Calculated properties

Within PET-OMAD-S (machine-learned potential), PtNiSi2 (Pmc21) (at 5 GPa) is found to have a cell volume per atom of 13.0 A^3/atom. Within BLYP, TiCaO₃ (R3m, No. 160) is found to have a cell volume per atom of 12.3 A^3/atom. In the lab, TiCaO3 (Pnma) shows a volume of 11.18 Å³/atom (298 K, diffraction). TiZnCu₂S₄ (I-4, No. 82) was studied in r²SCAN, where its cell volume per atom equals 18.8 A^3/atom. Within r²SCAN, IrPt4Al7 (P2/m) is found to have a cell volume per atom of 17.1 A^3/atom. InY₃N₄ (R-3m, No. 166) (-2.4% uniaxial strain along [0001]) was studied in LDA, where its cell volume per atom equals 13.4 A^3/atom. Within GGA-PBE, K3SbS4 (I-43m) is found to have a cell volume per atom of 30.1 A^3/atom. Experiment gives K3SbS4 (Cmc21) a volume of 29.12 Å³/atom (diffraction). Within SevenNet-l3i5+D3(BJ) (machine-learned potential), Rb2SnI6 (Fm-3m) is found to have a cell volume per atom of 41.8 A^3/atom. In the lab, it shows a volume of 43.36 Å³/atom (diffraction). Within MACE-MPA-0 (machine-learned potential), GaBP₂ (R3m, No. 160) (-0.5% uniaxial strain along [0001]) is found to have a cell volume per atom of 15.8 A^3/atom. HfSSe (P3m1, No. 156) (-1.2% biaxial strain in the (0001) plane) was studied in rev-vdW-DF2, where its cell volume per atom equals 23.2 A^3/atom. Within GGA-PBE, Ga₄Sb₂AsP (P-42m, No. 111) is found to have a cell volume per atom of 26.0 A^3/atom. Within GGA-PBEsol, ordered Zr₀.₅Ti₀.₅O₂ (Pmn2₁, No. 31) (+2% biaxial strain in the (001) plane) is found to have a cell volume per atom of 18.9 A^3/atom. VTi₆C₂N₅ (R3m, No. 160) was studied in LAK, where its cell volume per atom equals 9.8 A^3/atom.